Calculated properties

At the PW91 level, a (100) film of PdAg3 (about 10 Å thick, with Cd for the outermost Pd) shows an average DOS within approximately ±0.2 eV of the Fermi level of 0.347 states/eV per atom.

According to WC, a (010) film of InSn (about 10 Å thick ({110} on the underlying cubic axes), with Al for the outermost In) (remark: doubtful) has an average DOS within approximately ±0.2 eV of the Fermi level of 0.474 states/eV per atom.

At the PBEsol level, the (110) face of Fe$_{2}$PtPd (#47) (6.5 Å film) shows an average DOS within approximately ±0.2 eV of the Fermi level of 0.875 states/eV per atom, a spin polarization ratio near the Fermi energy of -64.31 % and a largest local magnetic moment (spin contribution) of 3.010 μ_B.

According to LDA, the (010) face of ScTiN$_{2}$ (#59) (6.6 Å film) has an average DOS within approximately ±0.2 eV of the Fermi level of 0.301 states/eV per atom.

According to PBEsol, Fe$_{2}$CoNi (#63) has an average DOS within approximately ±0.2 eV of the Fermi level of 0.904 states/eV per atom, a spin polarization ratio near the Fermi energy of -64.99 % and a largest local magnetic moment (spin contribution) of 2.728 μ_B.

At the PBEsol level, the (0001) surface of Ru3Ga (P63/mmc) (6.5 Å film) shows an average DOS within approximately ±0.2 eV of the Fermi level of 1.267 states/eV per atom.

As measured, CoPt (CuAuI type, P4/mmm) has an ordered moment of 1.6 μB (for Co, ordered). At the PBEsol level, CoPt (#12) shows an average DOS within approximately ±0.2 eV of the Fermi level of 1.084 states/eV per atom, a ⟨v$_{F}$⟩ of 3.279 10⁵ m/s, a spin polarization ratio near the Fermi energy of -61.11 % and a largest local magnetic moment (spin contribution) of 1.830 μ_B.

At the PBEsol level, the (11$\bar{2}$0) face of SrSi$_{2}$ (#164) (5.9 Å film) (remark: doubtful) shows an average DOS within approximately ±0.2 eV of the Fermi level of 0.527 states/eV per atom.

According to PBEsol, Ga2NAs (P3m1) has an average DOS within approximately ±0.2 eV of the Fermi level of 0.139 states/eV per atom.

Experiment gives CoPd (alloy, Fm-3m) an ordered moment of 2 μB (for Co, neutron diffuse scattering). At the PBEsol level, CoPd (#166) shows an average DOS within approximately ±0.2 eV of the Fermi level of 1.104 states/eV per atom, a ⟨v$_{F}$⟩ of 3.530 10⁵ m/s, a spin polarization ratio near the Fermi energy of -74.33 % and a largest local magnetic moment (spin contribution) of 1.890 μ_B.

According to PBEsol, ordered In$_{0.5}$Ga$_{0.5}$Bi (#156) has an average DOS within approximately ±0.2 eV of the Fermi level of 0.100 states/eV per atom.

At the PBEsol level, the (11$\bar{2}$0) face of PbSiGe$_{2}$ (#160) (6.2 Å film) shows an average DOS within approximately ±0.2 eV of the Fermi level of 0.546 states/eV per atom.

According to PBE, a (001)-oriented film of LaTe (about 10 Å thick, with Y for the outermost La) has an average DOS within approximately ±0.2 eV of the Fermi level of 0.525 states/eV per atom.

At the PBEsol level, WTa2CN2 (Amm2) shows an average DOS within approximately ±0.2 eV of the Fermi level of 0.144 states/eV per atom.

According to LDA, the (010) face of HfZr$_{2}$N$_{3}$ (#71) (4.5 Å film) has an average DOS within approximately ±0.2 eV of the Fermi level of 0.422 states/eV per atom.

According to PBEsol, the (100) face of ordered Ta$_{0.5}$Nb$_{0.5}$C (#12) (11.1 Å film) has an average DOS within approximately ±0.2 eV of the Fermi level of 0.294 states/eV per atom.